Computed values

Calculations on GeHMe2(N1CCCC1), 210 °C with B3LYP-D3(BJ) energies with OrbMol vibrations in transition-state theory and a hole-coating simulation yield a log10 of the coated area fraction on the slower surface of -8.04.
Calculations on Ba₂AsI [R3̄m] with DFT (r2SCAN) yield a ρ_calc of 4.68 g/cm³ and an E_coh per atom of 3.81 eV per atom.
Calculations on Tl₂O [R3̄m] with r2SCAN+rVV10 yield a mean atomic volume of 23 Å^3/atom.
With VASP (PBE, k-mesh), we obtain for the neutral OV center in 3C-SiC with three Ge cap atoms under (+1, +1, +1.2)% strain a zero-phonon line of 0.9649 eV, a total Huang–Rhys factor S of 1.04 and a radiative decay lifetime of 86.4 ns.
Calculations on H–Si(NH)–CH₂–Si–OH dimers under +0.5% strain with r2SCAN ΔSCF with a full core hole yield a N 1s core-level shift of -1.07 eV and a Si 2p chemical shift for the right-hand atom of 1.20 eV.
Calculations on SnSe grown in a hydrogen ambient (10^−2.5 bar, 325 °C, anion share 1) with Na at a doping level of 10^18.15 cm⁻³ and given a post-growth anneal at 275 °C with VASP (PBEsol) (remark: in holes, at the solubility limit) yield a common logarithm of the doping limit per cubic centimetre of 20.37.
Calculations on PIBr₄ [R3̄m] with r2SCAN+rVV10 yield a magnetic moment per atom of 0.0 Bohr magnetons per atom.
With DFT (r2SCAN), we obtain for BaTi₂Al₂₀ [Fd3̄m] a formation energy from the elements of -0.2 eV per atom.
With r2SCAN+rVV10, we obtain for the (110) facet of BaPtGa [P2₁3] a surface formation energy of 0.8 J m-2.
With r2SCAN+rVV10, we obtain for Cs₃ScAs₂ [Ibam] a formation energy from the elements of -0.9 eV per atom.
Calculations on V₂CrB₆ [P6/mmm] with DFT (r2SCAN) yield a mean atomic volume of 8 Å^3/atom.
Calculations on Ca₂MgNi₂ [R3̄] with DFT (PBE) yield a mean atomic volume of 22 Å^3/atom.
Calculations on the (001) surface of Nb3Rh2Hg2 [I4/mmm] with r2SCAN+rVV10 yield a surface formation energy of 1.1 J m-2.
With DFT (r2SCAN), we obtain for Hf2Si [I4/mcm] a magnetic moment per atom of 0.0 Bohr magnetons per atom.
With DFT (r2SCAN), we obtain for Hf₃WC₄ [Cmmm] a ρ_calc of 13.48 g/cm³, a formation energy ΔEcp relative to the most competing phases of 62 meV per atom, an E_coh per atom of 8.02 eV per atom and a D(EF) of 0.29 per eV per atom.
Calculations on TaBeB [P63/mmc] with DFT (r2SCAN) yield a ρ_calc of 11.26 g/cm³, a formation energy ΔEcp relative to the most competing phases of 18 meV per atom, an E_coh per atom of 6.69 eV per atom and a D(EF) of 0.08 per eV per atom.
With DFT (r2SCAN), we obtain for Zr₄Al₃C₆ [P6̄m2] a magnetic moment per atom of 0.0 Bohr magnetons per atom.
Calculations on aluminum-doped silicon with a dopant concentration of 10^20.25 cm⁻³, grown at 1200 °C under a hydrogen partial pressure of 10^−1 bar and subsequently annealed at 300 °C with VASP (PBEsol) yield a log10 of the p-type carrier density in 1/cm³ of 20.25 and a supersaturation in energy terms of 0.204 eV.
Calculations on Li₄TlSbO₆ [C2/m] with hybrid DFT (HSE06) yield a computed minimum vertical gap between the valence and conduction bands of 3.20 eV.
Calculations on ScPtZn [Pnma] with DFT (r2SCAN) yield a magnetic moment per atom of 0.0 Bohr magnetons per atom.
Calculations on Ge grown at 900 °C and doped with Ga to 10^20.6 cm⁻³ with our DFT code (r2SCAN) (remark: an upper limit) yield a log10 of the compensating charge density in cm⁻³ of 12.
With DFT (r2SCAN), we obtain for LiTa₃O₈ [C2/c] a mean atomic volume of 11 Å^3/atom. When LiTa3O8 (C2/c) is measured, the volume is 11.41 Å³/atom (diffraction).
Calculations on Ra₂PdAu [Fm3̄m] with DFT (r2SCAN) yield a formation energy from the elements of -0.5 eV per atom.
Calculations on hexagonal BaBr2 [P-62m] with r2SCAN+rVV10 yield a formation energy from the elements of -2.6 eV per atom. Experimentally, BaBr2 (Pnma) has a formation enthalpy of -180.4 kcal/mol (298 K).
With r2SCAN+rVV10, we obtain for LiSrBr₃ [Pnma] a magnetic moment per atom of 0.0 Bohr magnetons per atom.
With DFT (r2SCAN), we obtain for the (001) facet of Pt₅Si₂ [I4/mmm] (differently terminated) a surface formation energy of 1.8 J m-2.
With DFT (r2SCAN), we obtain for Si: the Si(001) surface with 1 C, 1 O and 2 H added, structure 39c75f an E_rel (start = 0) of -4.63 eV.
With HSE (32% exact exchange), we obtain for Sn in strained Al₃₉Ga₉N₄₈ (ε = +1%) an energy above the composition-weighted average of the unstrained binaries of 4 meV per cation.
Calculations on Zr(HPO₃)₂ [P3̄m1] with r2SCAN+rVV10 yield a formation energy from the elements of -2.3 eV per atom.
With hybrid DFT (HSE06), we obtain for LiPbBr₃ [R3c] a computed minimum vertical gap between the valence and conduction bands of 4.41 eV.
Calculations on boron-doped silicon (4×10¹⁴ cm⁻³) at a strain of +0.6% with VASP (PBEsol) yield an E_bind of 32.9 meV, a root-mean-square radius √⟨r²⟩ of 3.15 nm and a T_freeze-out of 58.8 K.
Calculations on Ba₂AgGe [Amm2] with DFT (r2SCAN) yield a formation energy from the elements of -0.4 eV per atom.